Task: estimate the BEEF-vdW result for the (100) surface of RuCo4Ni2 (I4mm) (6.3 Å film).
Answer: calculated VBM–CBM gap 0.00 eV

Task: estimate the PBEsol result for hexagonal NaIBr₂(11-20) surface (P6₃/mmc) (11.5 Å film).
Answer: calculated VBM–CBM gap 1.34 eV

Task: estimate the HSEsol result for hexagonal Sc₃GaO(10-10) surface (P6₃/mmc) (10.5 Å film).
Answer: calculated VBM–CBM gap 0.00 eV

Q: What does HSE06+D3(BJ) give for a sheet of TaSn2S2Se4 (C2/m) (2 layers)?
A: The calculated VBM–CBM gap is 0.00 eV.

Q: What does HSE03 give for monoclinic NbPtGe (P2₁/m)?
A: The calculated VBM–CBM gap is 0.00 eV.
Experiment gives NbPtGe (Pnma) a band gap of 0 eV (metallic, no gap).

Q: What does PBEsol give for monoclinic Ti₄W(001) surface (P2₁/m) (20.7 Å film)?
A: The calculated VBM–CBM gap is 0.00 eV.

Task: estimate the evGW0@r2SCAN result for trigonal CaBi₂O₆ (P-31m).
Answer: calculated VBM–CBM gap 3.15 eV

Task: estimate the HISS result for a (001)-cut slab of Co₃PtNi₂ (about 10 Å thick).
Answer: calculated VBM–CBM gap 0.00 eV

Q: What does HSE06 give for monoclinic ScIrO₄ (P2₁/c)?
A: The calculated VBM–CBM gap is 0.00 eV.

Q: What does HSE06 give for the (110) surface of SrCa5Mg4 (P4/mmm) (8.4 Å film)?
A: The calculated VBM–CBM gap is 0.00 eV.

Task: estimate the HSE12 result for the (10-10) surface of MnNi3Zn2 (P-3m1) (3.5 Å film).
Answer: calculated VBM–CBM gap 0.00 eV

Q: What does evGW0@PBEsol give for YSc2InN4 (P2/m)?
A: The calculated VBM–CBM gap is 1.79 eV.

Q: What does PBE0 give for monoclinic MgLaCuAsP (Cm)?
A: The calculated VBM–CBM gap is 1.65 eV.

Q: What does HSE06 give for a (10-10)-cut slab of Zr₆PdSe₂ (about 13 Å thick (on the ordered crystal's own axes), with Hf for the outermost Zr)?
A: The calculated VBM–CBM gap is 0.00 eV.

Q: What does HISS give for monoclinic CsAuSe₃(110) surface (C2/c) (11.0 Å film)?
A: The calculated VBM–CBM gap is 2.68 eV.

Task: estimate the HSE06 result for cubic TaMn₂Si(110) surface (Fm-3m) (6.2 Å film).
Answer: calculated VBM–CBM gap 0.00 eV

Q: What does PBEsol give for monoclinic NbVO₅(010) surface (P2₁/m) (3.7 Å film)?
A: The calculated VBM–CBM gap is 2.09 eV.

Task: estimate the MS0 result for Cu2HgSiSeSTe2 (Cm).
Answer: calculated VBM–CBM gap 0.41 eV

Task: estimate the HSE06 result for cubic Pd₂P(311) surface (Fm-3m) (8.5 Å film).
Answer: calculated VBM–CBM gap 0.00 eV

Q: What does BEEF-vdW give for tetragonal RhAg₂Zn₃ (P4/mmm)?
A: The calculated VBM–CBM gap is 0.00 eV.

Task: estimate the HSE06 result for tetragonal LaSb₂ (P4/nmm).
Answer: calculated VBM–CBM gap 0.00 eV
Experiment gives LaSb2 (Cmce) a band gap of 0 eV (a metal, no gap).

Task: estimate the HSEsol result for cubic CuPtSb(110) surface (F-43m) (6.4 Å film).
Answer: calculated VBM–CBM gap 0.00 eV

Q: What does PBE0 give for monoclinic MgCu₂SiSTe₃ (Cm)?
A: The calculated VBM–CBM gap is 2.42 eV.

Q: What does HSE06 give for monoclinic LuInSe₂ (Cm)?
A: The calculated VBM–CBM gap is 1.10 eV.

Task: estimate the r2SCAN result for tetragonal BaIrPtGa₂(100) surface (P4/nmm) (8.7 Å film).
Answer: calculated VBM–CBM gap 0.00 eV

Q: What does HISS give for monoclinic B₅P₂AsSb₂(100) surface (C2) (11.5 Å film)?
A: The calculated VBM–CBM gap is 1.01 eV.

Task: estimate the HSE06 result for the (110) surface of LaSb (P4/mmm) (8.8 Å film).
Answer: calculated VBM–CBM gap 0.00 eV
As measured, bulk LaSb (NaCl type, Fm-3m) has a band gap of 0 eV (a metal, no gap).

Q: What does HSE06 give for trigonal InGa₂N₂As(11-20) surface (P3m1) (3.6 Å film)?
A: The calculated VBM–CBM gap is 2.77 eV.

Task: estimate the r2SCAN+SOC result for the (101) surface of Hf3Ru2Ir (P4/mmm) (9.2 Å film).
Answer: calculated VBM–CBM gap 0.00 eV

Q: What does r2SCAN give for cubic Ti₄Mn₄VFe₃Al₄ (P-43m) (remark: doubtful)?
A: The calculated VBM–CBM gap is 0.00 eV.

Task: estimate the HSE06 result for a (001)-cut slab of Ni₄Au₂Si₇ (about 8 Å thick, with Pd for the outermost Ni).
Answer: calculated VBM–CBM gap 0.00 eV

Q: What does HSE06 give for Cs4MgAs2 (R-3m)?
A: The calculated VBM–CBM gap is 0.99 eV.